| Compound | Symmetry | System | Method | Remark | Result | measured |
|---|---|---|---|---|---|---|
| Hf2Ge | #140 | uniaxial [001] strain of +1.5% | DFT (PBEsol) | - | total energy per atom referenced to zero strain 3.041 meV per atom; longitudinal stress in uniaxial tension (+) or compression (−) 3.438 GPa | - |
| Ti2Pd2Co2ZnAl | P-4m2 | - | SevenNet-0 (machine-learned potential) | - | average volume per atom 13.7 Å³ per atom | - |
| FePtPd2 | #156 | - | SevenNet-l3i5 (machine-learned potential) | - | formation enthalpy 0.00 eV per atom | - |
| Bi2Ir2O7 | Fd-3m | -1.5% biaxial strain in the (111) plane | PET-OMAD-S (machine-learned potential) | - | total energy per atom referenced to zero strain 6.061 meV per atom; average in-plane stress (tensile positive) -5.276 GPa | - |
| MoFe4Au | F-43m | +2% biaxial strain in the (001) plane, other dimensions held | EAM (force field) | - | total energy per atom referenced to zero strain 14.29 meV per atom; average in-plane stress (tensile positive) 8.381 GPa | - |
| BaGd2Se3 | #12 | - | DFT (PBEsol) | - | near-Fermi-level density of states (DOS, window half-width ≈ 0.4 eV) 1.714 states/eV per atom; highest spin magnetic moment among all atomic sites 6.894 μB | - |
| Ca2MnCl6 | #148 | - | BEEF-vdW | doubtful | orientationally averaged effective hole mass (harmonic average) 7.170 m_0 | - |
| In3GaN3Sb | #38 | - | DFT (PBEsol) | - | average volume per atom 18.4 Å³ per atom | - |
| CoPd5 | #155 | -3% (0001) biaxial strain, out-of-plane dimension fixed | DFT-LDA | - | net magnetic moment μ 0.61 Bohr magnetons per atom | - |
| TiW2Cu | #99 | - | HSE06 hybrid DFT | - | calculated energy gap 0.00 eV | - |
| CdV2Se4 | C2/m | - | PET-OMat-S (machine-learned potential) | - | lowest zone-center optical phonon frequency (negative if imaginary) 41.31 cm-1 | - |
| FeAuAs4 | #10 | - | SevenNet-l3i5 (machine-learned potential) | doubtful: it relaxed to a cell whose proportions differ from the given one's by over 8% | average volume per atom 18.5 Å³ per atom | - |
| sodium chromium disulfide | #164 | using the NaRhS2 cell parameters | DFT-LDA | - | highest spin magnetic moment among all atomic sites 3.002 μB | unstrained NaCrS2 (R-3m): ordered moment = 2.48 μB (for Cr, powder neutron diffraction) |
| ScPd2Ga4 | #166 | - | vdW-DF-C09 | - | near-Fermi-level density of states (DOS, window half-width ≈ 0.2 eV) 0.360 states/eV per atom | - |
| V3NbAl2N2 | P3m1 | - | PET-MAD-S 1.6 (machine-learned potential) | - | elastic modulus C44 122.3 GPa; Poisson's ratio ν_H in the Hill approximation 0.243; v_L (polycrystal) 7.245 km/s; transverse elastic wave velocity in the polycrystal 4.219 km/s; Debye characteristic temperature from elastic data 605.4 K | - |
| TiMn2Te6 | #12 | shear strain of +4.5% between the [010] and [001] directions | r²SCAN+rVV10 | - | net magnetic moment μ 0.68 Bohr magnetons per atom | - |
| BaSrY2O5 | #2 | - | DFT (PBEsol) | - | average volume per atom 16.4 Å³ per atom | - |
| RhAsS | #31 | - | revTPSS | doubtful: it includes the strain energy of another functional's geometry | formation enthalpy -0.56 eV per atom | - |
| InMnVF6 | P-31c | - | MS-B86bl | - | highest spin magnetic moment among all atomic sites 4.611 μB | - |
| Ir2NiAg3 | #12 | - | WC | - | calculated energy gap 0.00 eV | - |
| indium bismuthide | #187 | - | HSE06 hybrid DFT | doubtful: it relaxed to a cell whose proportions differ from the given one's by over 8% | near-Fermi-level density of states (DOS, window half-width ≈ 0.2 eV) 0.446 states/eV per atom; average Fermi velocity 12.05 10⁵ m/s | - |
| uranium diantimonide | #205 | - | r2SCAN meta-GGA | - | highest spin magnetic moment among all atomic sites 2.354 μB; E − E(Pnma) 404.4 meV per atom | USb2 (P4/nmm): ordered moment = 1.9 μB (single crystal, for U, elastic neutron scattering) |
| Ni2Cu3 | #71 | - | EAM (force field) | - | average volume per atom 11.5 Å³ per atom | - |
| C18H10F3NO6S4 | #2 | at 3 GPa | HSE06+D3(BJ) | doubtful: the cell isn't fully relaxed | lowest zone-center optical phonon frequency (negative if imaginary) 26.22 cm-1 | - |
| A15 V3Ir | #223 | - | vdW-DF3-opt2 | - | near-Fermi-level density of states (DOS, window half-width ≈ 0.2 eV) 0.672 states/eV per atom | - |
| Fe3Sn | #223 | - | HSE06 hybrid DFT | - | net magnetic moment μ 2.12 Bohr magnetons per atom | Fe3Sn (P63/mmc): net moment = 1.7 μB/atom (at 2 K, by SQUID magnetometry, on a single crystal) |
| HgGeTe | P3m1 | - | DFT-LDA | without LO-TO splitting | highest phonon wavenumber at q = 0 (without LO–TO splitting) 153 cm-1 | - |
| HfCuSi | #62 | - | rSCAN | - | near-Fermi-level density of states (DOS, window half-width ≈ 0.4 eV) 0.391 states/eV per atom | - |
| LaMnSiN | #129 | magnetic moments reversed on every other (110) plane | HSE12 | - | net magnetic moment μ 0.00 Bohr magnetons per atom | - |
| silver iron sulfide | #194 | - | v2-sregTM | - | spin polarisation near the Fermi level -97.07 %; highest spin magnetic moment among all atomic sites 0.864 μB | - |
| EuMg5Ga2 | #71 | - | SevenNet-0 (machine-learned potential) | - | arithmetic mean of the Voigt and Reuss shear moduli 14.03 GPa; Young's modulus (Voigt–Reuss–Hill average) 37.14 GPa; Poisson's ratio ν_H in the Hill approximation 0.324; v_L (polycrystal) 3.856 km/s; transverse elastic wave velocity in the polycrystal 1.967 km/s; Debye characteristic temperature from elastic data 228.6 K | - |
| ordered Mo0.75W0.25Se2 | #187 | - | r²SCAN+rVV10 | - | calculated lowest direct band-gap energy E_dir 1.361 eV | - |